Computed values

PBEsol run on Al2GaScN4 (space group P-42m), (001) plane strained biaxially by +1% (remark: without LO-TO splitting) finished: ω_max(Γ) = 694 cm⁻¹
CHGNet 0.3.0 (machine-learned potential) run on MnFe5 (space group F-43m), at 5 GPa (remark: without LO-TO splitting) finished: ω_max(Γ) = 475 cm⁻¹
PBEsol run on OsRbF6 (space group R-3) (remark: without LO-TO splitting) finished: ω_max(Γ) = 665 cm⁻¹
r2SCAN run on GaNiPd2 (space group P4/mmm) (remark: without LO-TO splitting) finished: ω_max(Γ) = 232 cm⁻¹
PET-MAD-S 1.6 (machine-learned potential) run on AuAg3La2Si4 (space group C222), pressurized to 3 GPa (remark: without LO-TO splitting) finished: ω_max(Γ) = 428 cm⁻¹
r2SCAN run on Pb2Sn2Se2TeS (space group Cm), -0.8% uniaxial strain along [010] (remark: doubtful: the cells may differ in a second way, such as a distortion that only some of them made, so their differences needn't come from the stated change; without LO-TO splitting) finished: ω_max(Γ) = 178 cm⁻¹
HSE06 run on RbNbO3 (space group R3m) (remark: without LO-TO splitting) finished: ω_max(Γ) = 643 cm⁻¹
PBEsol run on Rh3Nb2V (space group P4/mmm), constrained to the TaNb2Rh3 lattice (remark: without LO-TO splitting) finished: ω_max(Γ) = 235 cm⁻¹
PBEsol run on PdNiCa2 (space group Fm-3m) (remark: without LO-TO splitting) finished: ω_max(Γ) = 221 cm⁻¹
MACE-MPA-0 (machine-learned potential) run on Al2In2AsSb3 (space group R3m), constrained to the In2Al2PSb3 lattice (remark: without LO-TO splitting) finished: ω_max(Γ) = 326 cm⁻¹
PBEsol run on Sn3Cu2Sc (space group P6/mmm) (remark: without LO-TO splitting) finished: ω_max(Γ) = 212 cm⁻¹
PBEsol run on chalcopyrite CuInSe2 (space group I-42d) (remark: without LO-TO splitting) finished: ω_max(Γ) = 211 cm⁻¹; vs experiment: highest zone-centre phonon = 212 cm⁻¹ (unpolarised far-infrared reflectivity)
PBEsol run on magnesium boron nitride (space group P4/mmm) (remark: without LO-TO splitting) finished: ω_max(Γ) = 1741 cm⁻¹
PET-MAD-S 1.6 (machine-learned potential) run on lithium thioindate (space group P3m1) (remark: without LO-TO splitting) finished: ω_max(Γ) = 399 cm⁻¹; vs experiment: LiInS2 (Pna21): highest zone-centre phonon = 400 cm⁻¹ (at room temperature, by infrared reflectivity, on a single crystal)
r2SCAN run on ZnAu2SiS4 (space group Pmn2_1), (001) plane strained biaxially by -1.2% (remark: without LO-TO splitting) finished: ω_max(Γ) = 518 cm⁻¹
r2SCAN run on Ga2PSb (space group I-42d) (remark: without LO-TO splitting) finished: ω_max(Γ) = 355 cm⁻¹